First-principles data

[GGA-PBE] InGaO3 (R3c), Sn-on-In substitution, 1 out of 8: calculated widest DOS gap near the Fermi level EF = 1.568 eV, calculated energy gap between occupied and unoccupied states = 0.000 eV [experiment: undoped InGaO3 (β-Ga2O3 type, C2/m): band gap 3.3 eV (approximate)]
[HSE06 hybrid DFT] Sn2GeS2Se4, neutral Sn-on-Se antisite (site 3 of 4) in a sheet, calculated in a cell of 27 atoms: calculated widest DOS gap near the Fermi level EF = 0.871 eV, calculated energy gap between occupied and unoccupied states = 0.365 eV
[GGA-PBE] Na2HCl (C2/m), Se substituting for Cl, under +0.5% of biaxial strain in the (10-10) plane ({211} on the underlying cubic axes), 1 in 9: calculated widest DOS gap near the Fermi level EF = 3.266 eV, calculated energy gap between occupied and unoccupied states = 0.211 eV
[GGA-PBE] 2H-tungsten diselenide (P6_3/mmc): calculated widest DOS gap near the Fermi level EF = 0.875 eV, calculated energy gap between occupied and unoccupied states = 0.875 eV [experiment: band gap 1.2 eV (layer-type)]
[GGA-PBE] InAl2P2As (P3m1): calculated widest DOS gap near the Fermi level EF = 0.822 eV, calculated energy gap between occupied and unoccupied states = 0.822 eV
[r2SCAN meta-GGA] ordered In0.6Al0.4P0.4As0.6 (Cm), neutral vacancy on the Al sublattice (site 2 of 2), calculated in a cell of 30 atoms (remark: doubtful: the moment doesn't fit the electron count, so bands are partly filled on this k-mesh): calculated widest DOS gap near the Fermi level EF = 0.619 eV, calculated energy gap between occupied and unoccupied states = 0.000 eV
[DFT-LDA] IGZO (R3m), Li-on-Zn substitution, 1 out of 4: calculated widest DOS gap near the Fermi level EF = 1.545 eV, calculated energy gap between occupied and unoccupied states = 0.000 eV [experiment: undoped InGaZnO4 (R-3m): band gap 3.5 eV (single crystal)]
[DFT-LDA] ordered Mg0.125Zn0.875O (Amm2), N-on-O substitution (site 3 of 5), 12.5% N substitution (remark: doubtful): calculated widest DOS gap near the Fermi level EF = 0.404 eV
[HSE06 hybrid DFT] MgZn2O3 (Cm): calculated widest DOS gap near the Fermi level EF = 3.108 eV, calculated energy gap between occupied and unoccupied states = 3.108 eV [experiment: MgZn2O3 (alloy, P63mc): band gap 3.99 eV (film, optical transmission)]
[GGA-PBEsol] ordered In0.5Al0.5N (P3m1): calculated widest DOS gap near the Fermi level EF = 0.954 eV, calculated energy gap between occupied and unoccupied states = 0.954 eV [experiment: In0.5Al0.5N (alloy, wurtzite, P63mc): optical gap 2.56 eV (film, sputtered on sapphire, degenerate n-type 10^20-10^21 cm-3, Burstein-Moss shifted)]
[HSE06@PBE] GeSi2N4 (R3m): calculated widest DOS gap near the Fermi level EF = 3.868 eV, calculated energy gap between occupied and unoccupied states = 3.868 eV
[HSE06@PBE] baddeleyite-type hafnium oxide: calculated widest DOS gap near the Fermi level EF = 5.816 eV, calculated energy gap between occupied and unoccupied states = 5.816 eV [experiment: band gap 5.8 eV (monoclinic)]